formula, space group, system, functional, remark, result, measured
LuLaTe6, -, "Se substituting for Te (next to 1 La and 4 Lu) in a sheet, under +2.4% of biaxial strain in its plane, 16.7% Se", PBEsol, -, E_vac − EF 5.16 eV, -
PtAl2, I4/mmm, under +1% of biaxial strain in the (001) plane, PBE, -, "near-Fermi-level density of states (DOS, window half-width ≈ 0.4 eV) 0.406 states/eV per atom", -
ordered Cd0.5Zn0.5S, R3m, "(11-20) slab, 6.0 Å thick film", WC, -, calculated smallest direct gap 2.254 eV, -
KYF4, R-3m, "(11-20) surface, 4.0 Å film", r2SCAN+SOC, -, γ_surf 0.37 J m-2, -
rutile MgF2, -, "Au substitutional on Mg, 1-in-8 doping, with +1.5% equibiaxial strain parallel to (001)", HSE06@PBE, doubtful, calculated largest eigenvalue gap in the neighborhood of the Fermi level 2.580 eV, undoped MgF2 (P42/mnm): band gap 12.4 eV (reflectance)
MnBi2Te4, R-3m, under +3% of biaxial strain in the (0001) plane, LDA, -, maximum local spin moment 4.655 Bohr magnetons, "unstrained MnBi2Te4 (R-3m): ordered moment 4.04 μB (for Mn, 10 K, neutron powder diffraction)"
CoCuSi2, Pmc21, -, MACE-MPA-0 (machine-learned potential), -, formation energy per atom -0.24 eV atom⁻¹, -
Al2 Cu1 Rh1, P4/mmm, -, rVV10, -, "near-Fermi-level density of states (DOS, window half-width ≈ 0.2 eV) 0.298 states/eV per atom; mean Fermi speed 7.113 10⁵ m/s", -
delafossite CuAlO2, R-3m, "Li substituting for Cu, 1 in 7", r²SCAN, -, energy of substitution -1.93 eV, -
sudburyite (PdSb), -, "(10-10) slab, 3.5 Å thick film", LDA, -, E_vac − EF 5.24 eV, -
S1 Se2 Zn3, P63mc, "neutral missing Zn atom (next to 3 S and 1 Se), calculated in a cell of 36 atoms", PBE+D3(BJ), doubtful, net spin magnetic moment per cell 0.478 Bohr magnetons; maximum local spin moment 0.087 Bohr magnetons, -
ScAl5N6, P31m, -, PBE, -, ρ 3.258 g cm⁻³; average nearest-neighbor distance 1.913 angstrom; a 5.551 angstrom; lattice parameter c 5.040 angstrom; Al–neighbour distance averaged over the 4 closest atoms 1.911 angstrom; Sc–neighbour distance averaged over the 4 closest atoms 2.104 angstrom, -
Ag4 Cs1 K3 Te8 Ti2, Amm2, -, HSE06, doubtful: it includes the strain energy of another functional's geometry, mixing energy relative to Cs2Ag2TiTe4 and K2Ag2TiTe4 in the P42/mcm structure 1.747 meV per atom, -
2H-GaS, -, "atomically thin sheet, 2L", HSE06@PBE, -, valence band maximum below the vacuum level 6.44 eV, GaS (P63/mmc): ionisation energy 6.5 eV
zircon-type HfSiO4, -, "(110) slab, 7.0 Å thick film", revPBE, doubtful: it includes the strain energy of another functional's geometry, γ_surf 1.10 J m-2, -
Nb1 Se2 Ta1 Te2, P-6m2, "neutral missing Te atom, calculated in a cell of 24 atoms", PBE+D3(BJ), doubtful, "near-Fermi-level density of states (DOS, window half-width ≈ 0.4 eV) 0.698 states/eV per atom", -
rock-salt ZrN, Fm-3m, "neutral O interstitial, 32-atom cell, Zr-rich", SevenNet-l3i5 (machine-learned potential), -, energy of formation -0.40 eV, -
C1 N2 Ti2 Zr1, P3m1, "B substitutional on N (next to 6 Ti), doped with 25% boron", r²SCAN, -, a 3.147 angstrom; lattice parameter c 7.695 angstrom; avg. dopant–NN distance (6 neighbors) 2.241 angstrom; relative change in volume per atom 3.221 %, -
Ag1 H4 Li3 Pd2, Amm2, -, r²SCAN, -, mean atomic volume 10.3 Å³ per atom, -
rock-salt LiCl, Fm-3m, "(001) surface, 5.1 Å film", HSEsol, -, CBM depth below vacuum 1.10 eV, -
zinc-blende CdSe, F-43m, "(110) surface, 4.3 Å film", GLLB-SC, -, calculated Eg 3.38 eV, "bulk CdSe (sphalerite, F-43m): band gap 1.7 eV (300 K, direct)"
S, C2, -, GLLB-SC, -, calculated Eg 2.88 eV, S (Fddd): band gap 2.65 eV (298 K)
CrB-type ZrNi, -, "(001) slab, 8.1 Å thick film", r²SCAN, -, "near-Fermi-level density of states (DOS, window half-width ≈ 0.2 eV) 0.876 states/eV per atom", -
Ga5 In3 S4 Se2 Te2, P3m1, -, PBE+D3(BJ), -, mean atomic volume 25.9 Å³ per atom, -